According to LDA, tetragonal K₂TlInCl₈ (space group I4̄, tetragonal) (under an applied pressure of 2 GPa) has a cell volume per atom of 25 Å3/atom.

At the r²SCAN+rVV10 level, rhombohedral CrSbF₆ (space group R3̄, rhombohedral) shows a cell volume per atom of 14 Å3/atom.

According to PBEsol, cubic ZnGa₃N₄ (space group P4̄3m, cubic) has a cell volume per atom of 11 Å3/atom.

At the HSE06 level, orthorhombic Li₂GeSe₃ (space group Imm2, orthorhombic) shows a cell volume per atom of 24 Å3/atom.

According to vdW-DF, tetragonal Mg₂SeTe (space group I4̄2d, tetragonal) (under an applied pressure of 3 GPa) has a cell volume per atom of 30 Å3/atom.

According to LDA, orthorhombic BaZnInGa₂ (space group Imm2, orthorhombic) has a cell volume per atom of 22 Å3/atom.

According to PBEsol+D3(BJ), rock-salt CdS (space group Fm-3m) has a cell volume per atom of 19 Å3/atom. Experimentally, CdS (F-43m) has a volume of 24.81 Å³/atom (diffraction).

According to PBEsol, rhombohedral In₃Al₂P₃As₂ (space group R3m, rhombohedral) has a cell volume per atom of 24 Å3/atom.

At the PBEsol level, monoclinic Be₂Si₂PSb₃ (space group C2, monoclinic) shows a cell volume per atom of 22 Å3/atom.

According to vdW-DF-C09, tetragonal LaLi₄Ag₂ (space group I4/mmm, tetragonal) has a cell volume per atom of 19 Å3/atom.

According to ωB97X, hexagonal Rb₂Ag₂SeTe (space group P6̄m2, hexagonal) has a cell volume per atom of 33 Å3/atom.

According to PET-OMat-S+D3(BJ) (machine-learned potential), orthorhombic InGaS₃ (space group Cmc2₁, orthorhombic) has a cell volume per atom of 22 Å3/atom.

At the PBE0 level, CaPtAs2O8 (space group C2/m) (-1% biaxial strain in the (001) plane) shows a cell volume per atom of 13 Å3/atom.

According to optB88-vdW, MoSiGe (space group P3212) (at 3 GPa) has a cell volume per atom of 14 Å3/atom.

At the rev-vdW-DF2 level, tetragonal NaCd₂GaSe₄ (space group I4̄2m, tetragonal) shows a cell volume per atom of 29 Å3/atom.

According to PET-OMAD-S (machine-learned potential), orthorhombic InAl₂P₃ (space group Imm2, orthorhombic) has a cell volume per atom of 22 Å3/atom.